Simulation summary

[PET-OMat-S (machine-learned potential)] CoPt₃ intermetallic in P4/mmm, No. 123: V/N = 15 Å³/atom [experimental value: CoPt3 (Pm-3m): volume = 14.06 Å³/atom (diffraction)]
[r²SCAN] Au₂Sc₂Ba₂Te₅Se in Pm, No. 6: V/N = 31 Å³/atom
[BEEF-vdW] Ti₆Fe₄AlIn intermetallic in I4/mmm, No. 139: V/N = 15 Å³/atom
[r2SCAN+SOC] AgCu₂Zn₃ intermetallic in P4/mmm, No. 123: V/N = 13 Å³/atom
[r²SCAN] A15 tungsten: V/N = 16 Å³/atom [experimental value: volume = 16.42 Å³/atom (diffraction)]
[r²SCAN] L12 Pd₃Fe: V/N = 14 Å³/atom
[r²SCAN] NiFe₃Co₃ intermetallic in Fmm2, No. 42: V/N = 11 Å³/atom
[PBEsol] Fe₂PtCo₅Ni intermetallic in Cm, No. 8: V/N = 11 Å³/atom
[PET-OMat-S (machine-learned potential)] neodymium gold antimonide NdAuSb₂ in P4/nmm, No. 129: V/N = 26 Å³/atom
[r²SCAN] MgGa3 in Pm-3m: V/N = 18 Å³/atom
[PBEsol] Ta₂Nb₂Pt₅ intermetallic in Immm, No. 71: V/N = 16 Å³/atom
[PBEsol] magnesium cadmium sulfide MgCdS₂ in Pmc2₁, No. 26: V/N = 24 Å³/atom
[HSE06] rubidium lutetium oxide RbLuO₂ in P6₃/mmc, No. 194: V/N = 16 Å³/atom [experimental value: RbLuO2 (R-3m): volume = 15.98 Å³/atom (diffraction)]
[PET-OMat-S (machine-learned potential)] Hf₂Zr₂PtAu₃ intermetallic in I4mm, No. 107: V/N = 20 Å³/atom
[mBEEF] Ag₄Pt₅ intermetallic in I4/mmm, No. 139: V/N = 16 Å³/atom
[MACE-MPA-0+D3(BJ) (machine-learned potential)] Al₂Mg₂Se₃Te₂ in P-3m1, No. 164: V/N = 26 Å³/atom